GGA-PBEsol gives tetragonal In3PAs2 (I-4m2, #119) (ε_biax = +3% in the (001) plane) a lattice parameter a of 4.389 Å, a cell parameter along the c axis of 17.39 Å, a crystal density of 5.205 g cm⁻³, a ⟨d_NN⟩ of 2.621 Å, a shortest As–X distance (X in the first shell) of 2.649 Å and a distance from arsenic to the furthest atom in its first coordination sphere of 2.650 Å.
In experiments on unstrained HfRuP (P-62m), a = 6.414, c = 3.753 Å (powder X-ray diffraction). GGA-PBEsol gives hexagonal HfRuP (ε_biax = -3% in the (11-20) plane) a lattice parameter a of 6.273 Å, a cell parameter along the c axis of 3.631 Å, a crystal density of 12.15 g cm⁻³, a ⟨d_NN⟩ of 2.463 Å, a shortest Hf–X distance (X in the first shell) of 2.599 Å and a distance from hafnium to the furthest atom in its first coordination sphere of 3.411 Å.
GGA-PBE predicts that cubic Hf6Mn16Si7 (Fm-3m, #225) has a lattice parameter a of 11.58 Å.
r²SCAN gives monoclinic Cu2In2SeS3 (C2, #5) a lattice parameter a of 12.57 Å, a lattice parameter b of 5.592 Å, a cell parameter along the c axis of 5.587 Å, a crystal density of 5.019 g cm⁻³, a ⟨d_NN⟩ of 2.368 Å and a β (conventional cell) of 116.3 deg.
PBE+D3(BJ) predicts that HfTiI8 (P2) has a lattice parameter a of 6.898 Å, a lattice parameter b of 8.240 Å, a cell parameter along the c axis of 7.058 Å, a crystal density of 5.408 g cm⁻³, a ⟨d_NN⟩ of 2.713 Å and a β (conventional cell) of 108.1 deg.
GGA-PBEsol gives monoclinic Ta4Co7Cu (C2/m, #12) (ε_biax = -0.5% in the (100) plane) a lattice parameter a of 8.146 Å, a lattice parameter b of 4.717 Å, a cell parameter along the c axis of 8.161 Å, a crystal density of 13.49 g cm⁻³, a ⟨d_NN⟩ of 2.475 Å and a shortest Cu–X distance (X in the first shell) of 2.353 Å.
PBE+U predicts that orthorhombic SrCaNi2O4 (Pmmm, #47) has a lattice parameter a of 3.307 Å, a lattice parameter b of 4.071 Å and a cell parameter along the c axis of 7.783 Å.
PBE+D3(BJ) predicts that hexagonal AlBNP (P-6m2, #187) (ε_biax = -1.6% in the (0001) plane) has a lattice parameter a of 3.110 Å, a cell parameter along the c axis of 6.501 Å, a crystal density of 2.524 g cm⁻³, a ⟨d_NN⟩ of 1.796 Å, a shortest P–X distance (X in the first shell) of 1.796 Å and a distance from phosphorus to the furthest atom in its first coordination sphere of 1.796 Å.
When GdB12 (Fm-3m) is measured, a = 7.524 Å (UB12 type, X-ray powder diffraction) and the density is 4.475 g/cm³ (cubic). GGA-PBEsol gives cubic gadolinium dodecaboride (Fm-3m, #225) a lattice parameter a of 7.474 Å, a crystal density of 4.566 g cm⁻³, a ⟨d_NN⟩ of 1.800 Å, a shortest B–X distance (X in the first shell) of 1.718 Å and a distance from boron to the furthest atom in its first coordination sphere of 1.783 Å.
GGA-PBEsol gives RuZrS4 (Cmmm) (at 2.5 GPa) a lattice parameter a of 8.021 Å, a lattice parameter b of 8.137 Å, a cell parameter along the c axis of 3.558 Å, a crystal density of 4.585 g cm⁻³, a ⟨d_NN⟩ of 2.346 Å and a Zr-site bond length averaged over the 6 nearest neighbours of 2.500 Å.
GGA-PBEsol predicts that In5AlN6 (P3m1) has a lattice parameter a of 3.464 Å, a cell parameter along the c axis of 16.91 Å, a crystal density of 6.473 g cm⁻³ and a ⟨d_NN⟩ of 2.085 Å.
Experiment gives Nd2O3 (P-3m1) a = 3.83, c = 6 Å (trigonal A-type, ceramic, 2 K, neutron powder diffraction) and a density of 7.24 g/cm³ (293 K). GGA-PBEsol gives hexagonal neodymia a lattice parameter a of 3.753 Å, a cell parameter along the c axis of 5.917 Å, a crystal density of 7.742 g cm⁻³, a ⟨d_NN⟩ of 2.330 Å, a shortest O–X distance (X in the first shell) of 2.262 Å and a distance from oxygen to the furthest atom in its first coordination sphere of 2.604 Å.